{"compound": "Ta10Ge3Si3", "space_group": "Fmm2", "system": "+2% uniaxial strain along [001]", "method": "DFT (PBE)", "computed energy band gap [eV]": 0.0}
{"compound": "VHfZrNbO8", "space_group": "I-4", "method": "DFT (PBEsol)", "remark": "doubtful: it includes the strain energy of another functional's geometry", "formation enthalpy [eV atom⁻¹]": -3.0}
{"compound": "LiNbO3-type manganese metastannate", "system": "-4.5% biaxial strain in (0001), no Poisson relaxation", "method": "DFT (PBEsol)", "avg. NN distance r_NN [Å]": 1.990, "shortest Sn nearest-neighbour distance [Å]": 2.001, "longest Sn–neighbour distance in the first coordination sphere [Å]": 2.084}
{"compound": "NbMoN2", "space_group": "No. 25", "method": "MACE-MPA-0 (machine-learned potential)", "G_VRH [GPa]": 154.4, "Hill Young's modulus E_H [GPa]": 409.6, "ν_VRH": 0.326, "longitudinal wave velocity of the polycrystalline aggregate [km/s]": 8.343, "aggregate shear-wave velocity V_S [km/s]": 4.237, "Debye temperature Θ_D from the average sound velocity [K]": 646.4}
{"compound": "2H-silver cobalt oxide", "system": "+2.25% (0001) biaxial strain", "method": "SevenNet-0 (machine-learned potential)", "lowest zone-center optical phonon frequency (negative if imaginary) [1/cm]": 37.41}
{"compound": "indium monotelluride", "space_group": "No. 225", "system": "-3% uniaxial deformation along [001]", "method": "DFT (PBE)", "remark": "without LO-TO splitting", "ω_max(Γ) [1/cm]": 112}
{"compound": "Fe3Si", "space_group": "Fm-3m", "system": "on the lattice of Fe3Al", "method": "TPSS", "magnetic moment per atom [μB per atom]": 1.3, "measured": "unstrained Fe3Si (D0_3, Fm-3m): saturation moment per atom = 1.15 μB (polycrystal, 300 K, MPMS magnetometry)"}
{"compound": "YAgSeTe", "space_group": "No. 160", "method": "PET-OMat-S+D3(BJ) (machine-learned potential)", "bulk modulus B_0 [GPa]": 60}
{"compound": "ordered Ta0.25Nb0.75WMo", "space_group": "No. 8", "system": "-3% uniaxial deformation along [100]", "method": "DFT (PBE)", "remark": "doubtful: the k-mesh, or the interpolation on it, may be too coarse", "electronic density of states near the Fermi level (within about 0.4 eV) [states/eV per atom]": 0.561}
{"compound": "ordered MgSn0.5Ge0.5O3", "space_group": "No. 146", "method": "rigid-ion Morse (force field)", "lowest zone-center optical phonon frequency (negative if imaginary) [1/cm]": 189.4}
{"compound": "B2 AgMg", "space_group": "No. 221", "method": "EAM (force field)", "mean atomic volume [A^3/atom]": 20, "measured": "volume = 18.00 Å³/atom (diffraction)"}
{"compound": "Cu4NH", "space_group": "No. 215", "method": "SevenNet-l3i5 (machine-learned potential)", "mean atomic volume [A^3/atom]": 11}
{"compound": "nickel monosilicide", "space_group": "No. 216", "system": "under 12 GPa", "method": "DFT (PBEsol)", "mean atomic volume [A^3/atom]": 15, "measured": "NiSi (Pnma) at ambient pressure: volume = 12.09 Å³/atom (diffraction)"}
{"compound": "ordered MgS0.6Se0.4", "space_group": "No. 160", "method": "DFT (PBEsol)", "mean atomic volume [A^3/atom]": 24}
{"compound": "TiCr2Ga6", "space_group": "C222", "method": "SevenNet-l3i5 (machine-learned potential)", "lowest zone-center optical phonon frequency (negative if imaginary) [1/cm]": 48.26}
{"compound": "Ag2Sb8O21", "space_group": "C2/m", "method": "DFT (PBEsol)", "electronic density of states near the Fermi level (within about 0.4 eV) [states/eV per atom]": 0.159}
{"compound": "scandium aluminate", "space_group": "No. 146", "system": "-1.5% biaxial strain in (0001), no Poisson relaxation", "method": "rigid-ion Morse (force field)", "strain energy [meV atom⁻¹]": 8.425, "mean biaxial stress (tension positive) [GPa]": -9.225}
{"compound": "HT-clinoenstatite magnesium metasilicate", "method": "MACE-MPA-0 (machine-learned potential)", "mean atomic volume [A^3/atom]": 11, "measured": "MgSiO3 (Pbca): volume = 10.39 Å³/atom (diffraction)"}
{"compound": "HfVS4", "space_group": "Pc", "method": "PET-OMat-S (machine-learned potential)", "G_VRH [GPa]": 37.76, "Hill Young's modulus E_H [GPa]": 99.20, "ν_VRH": 0.314, "longitudinal wave velocity of the polycrystalline aggregate [km/s]": 5.063, "aggregate shear-wave velocity V_S [km/s]": 2.638, "Debye temperature Θ_D from the average sound velocity [K]": 333.8}
{"compound": "ordered Hg0.5Cd0.5S0.75Se0.25", "space_group": "No. 156", "method": "PET-OMAD-S (machine-learned potential)", "mean atomic volume [A^3/atom]": 26}
{"compound": "ordered Ga0.5Al0.5As0.875Sb0.125", "space_group": "No. 6", "system": "uniaxial strain ∥ [001]: -3%, transverse dimensions constant", "method": "PET-OMAD-S (machine-learned potential)", "strain energy [meV atom⁻¹]": 8.493, "uniaxial stress (+ tensile, − compressive) [GPa]": -3.916}
{"compound": "ZrW2Mo", "space_group": "No. 10", "system": "+3% shear, axes [001] and [010]", "method": "EAM (force field)", "strain energy [meV atom⁻¹]": 5.258, "τ [GPa]": 3.307}
{"compound": "Hf2Nb", "space_group": "No. 164", "system": "under 2 GPa", "method": "DFT (PBE)", "electronic density of states near the Fermi level (within about 0.2 eV) [states/eV per atom]": 0.969}
{"compound": "YPaO4", "space_group": "No. 141", "method": "DFT-LDA", "computed E_g^dir [eV]": 3.026}